RbSi (P-43n): calculated and measured properties

### Volume
| source | value | notes |
|---|---|---|
| experiment | 34.66 Å³/atom | 293 K, diffraction |
| r2SCAN meta-GGA | 35.11 Å³/atom | calculated |